Simulation summary

With PBEsol, we obtain for hexagonal LiI (-2.25% biaxial strain in the (0001) plane) a unit cell dimension a of 4.394 Å, a c of 7.429 Å, a ρ of 3.578 g/cc, an average nearest-neighbor distance of 2.719 Å, a minimum first-shell distance around I of 2.719 Å and a first-shell I bond distance (max.) of 2.736 Å. In the lab, LiI (P63mc) shows a = 4.514, c = 7.311 Å (film, X-ray diffraction). In the lab, unstrained LiI (cubic, Fm-3m) shows a density of 4.08 g/cm³.

Calculations on Ag2ClBr (R-3m) (+3% biaxial strain in the (0001) plane) with PBE yield a unit cell dimension a of 4.176 Å, a c of 18.90 Å, a ρ of 5.779 g/cc, an average nearest-neighbor distance of 2.864 Å, a minimum first-shell distance around Cl of 2.847 Å and a first-shell Cl bond distance (max.) of 2.847 Å.

Calculations on AuCo4AlS8 (gold cobalt aluminum sulfide) (No. 216) (at 4 GPa) with PBE yield a unit cell dimension a of 9.570 Å, a ρ of 5.428 g/cc, an average nearest-neighbor distance of 2.242 Å and a mean distance d_avg of the 4 nearest atoms from the Al site of 2.284 Å.

With PBE, we obtain for Pb2TiSnO6 (lead titanium tin oxide) (No. 25) (-1.5% biaxial strain in the (100) plane) a unit cell dimension a of 4.081 Å, a unit-cell parameter b of 7.883 Å, a c of 4.213 Å, a ρ of 8.295 g/cc, an average nearest-neighbor distance of 2.060 Å and a minimum first-shell distance around Sn of 2.025 Å.

Calculations on InSb (indium antimonide) (No. 71) (-1.5% biaxial strain in the (100) plane) with PBEsol yield a unit cell dimension a of 3.211 Å, a unit-cell parameter b of 5.481 Å, a c of 5.900 Å, a ρ of 7.567 g/cc, an average nearest-neighbor distance of 2.950 Å and a minimum first-shell distance around Sb of 2.950 Å. Experimentally, InSb (Immm) has a = 3.18 Å (synchrotron X-ray diffraction, on the paper's own axes). Experimentally, unstrained InSb (F-43m) has a density of 5.77 g/cm³ (300 K).

Calculations on HfWO5 (hafnium tungsten oxide) (No. 107) (at 6 GPa) with PBE yield a unit cell dimension a of 5.298 Å, a c of 9.322 Å, a ρ of 5.614 g/cc, an average nearest-neighbor distance of 1.856 Å, a minimum first-shell distance around Hf of 1.950 Å and a first-shell Hf bond distance (max.) of 1.996 Å.

With PBEsol, we obtain for ordered Hf0.5Zr0.5C (No. 166) a unit cell dimension a of 3.280 Å, a c of 16.07 Å, a ρ of 9.776 g/cc, an average nearest-neighbor distance of 2.313 Å, a minimum first-shell distance around C of 2.308 Å and a first-shell C bond distance (max.) of 2.331 Å.

Calculations on Sc3In2N5 (I4/mmm) with PBEsol yield a unit cell dimension a of 3.213 Å, a c of 22.79 Å, a ρ of 6.133 g/cc, an average nearest-neighbor distance of 2.232 Å, a minimum first-shell distance around Sc of 2.185 Å and a first-shell Sc bond distance (max.) of 2.294 Å.

Calculations on ZrRuCo5Ge6 (zirconium ruthenium cobalt germanide) (No. 35) (+1.5% biaxial strain in the (010) plane) with PBEsol yield a unit cell dimension a of 5.055 Å, a unit-cell parameter b of 8.814 Å, a c of 7.840 Å, a ρ of 8.773 g/cc, an average nearest-neighbor distance of 2.455 Å and a minimum first-shell distance around Zr of 2.667 Å.

With PBEsol, we obtain for Hf2TiNiSi8 (Pm) (+1.5% biaxial strain in the (001) plane) a unit cell dimension a of 7.063 Å, a unit-cell parameter b of 3.618 Å, a c of 7.466 Å, a ρ of 6.301 g/cc, an average nearest-neighbor distance of 2.440 Å and a minimum first-shell distance around Ni of 2.253 Å.

With PBE, we obtain for MgCr2O4 (magnesium chromium oxide) (No. 36) (-1% uniaxial strain along [001]) a unit cell dimension a of 2.919 Å, a unit-cell parameter b of 9.432 Å, a c of 9.666 Å, a ρ of 4.799 g/cc, an average nearest-neighbor distance of 1.990 Å and a minimum first-shell distance around O of 1.958 Å. In experiments on unstrained MgCr2O4 (picrochromite, spinel, Fd-3m), the density is 4.415 g/cm³ (299 K, X-ray diffraction).

With PBE, we obtain for C1 Cu2 Mn6 O1 (No. 123) a unit cell dimension a of 3.923 Å, a c of 7.860 Å, a ρ of 6.655 g/cc and an average nearest-neighbor distance of 2.109 Å.

With PBE+U, we obtain for Li3VF6 (lithium vanadium fluoride) (No. 14) a unit cell dimension a of 5.131 Å, a unit-cell parameter b of 5.134 Å, a c of 9.513 Å and an angle β between the conventional lattice vectors a and c of 122.5 deg.

Calculations on Ge7 Se1 Te6 (No. 146) (-3.6% biaxial strain in the (0001) plane) with r²SCAN yield a unit cell dimension a of 10.57 Å, a c of 11.80 Å, a ρ of 5.898 g/cc, an average nearest-neighbor distance of 2.695 Å, a minimum first-shell distance around Se of 2.572 Å and a first-shell Se bond distance (max.) of 2.572 Å.

With r²SCAN, we obtain for ordered Mg3Sb1.5As0.5 (No. 166) (at 2 GPa) a unit cell dimension a of 8.932 Å, a c of 11.44 Å, a ρ of 3.694 g/cc, an average nearest-neighbor distance of 2.697 Å, a minimum first-shell distance around As of 2.654 Å and a first-shell As bond distance (max.) of 2.654 Å.

Calculations on O1 Sr1 Te1 Zn1 (No. 63) with PBE yield a unit cell dimension a of 4.151 Å, a unit-cell parameter b of 14.27 Å, a c of 6.080 Å, a ρ of 5.469 g/cc and an average nearest-neighbor distance of 2.360 Å.